PET-OMat-S (machine-learned potential) predicts that tetragonal O5SiW [I4mm] (under 10 GPa) has a cell volume per atom of 14 Å³ per atom. rSCAN predicts that L10 CoPt [P4/mmm] (spins alternating (100) planes) has a net spin moment of 0.0 μ_B/atom. As measured, CoPt (P4/mmm) has a net moment of 1.2 μB/atom. DFT (PBEsol) predicts that rhombohedral silver copper selenide AgCu3Se2 [R-3m] has a heat of formation of 0.0 eV per atom. HSE06@PBE gives tetragonal BaClF [P4/nmm] (under biaxial strain of +1.5% in the (001) plane) a theoretical energy band gap of 6.9 eV. PBE0 predicts that trigonal ordered AuCl0.5I0.5 [P3m1] has a theoretical lowest direct bandgap of 0.369 eV. GW (G₀W₀@PBEsol) gives 4H-SiC [P63mc] (-1% biaxial strain in the (11-20) plane) a theoretical lowest direct bandgap of 4.292 eV. Experimentally, unstrained SiC (cubic, F-43m) has a smallest direct gap of 6.0 eV (300 K). DFT-LDA gives tetragonal ClPZr [P-4m2] (under 0.5 GPa) a cell volume per atom of 20 Å³ per atom. DFT (PBE) predicts that LaAlGe [P-6m2] has a cell volume per atom of 24 Å³ per atom. Experimentally, LaAlGe (I41md) has a volume of 23.23 Å³/atom (diffraction).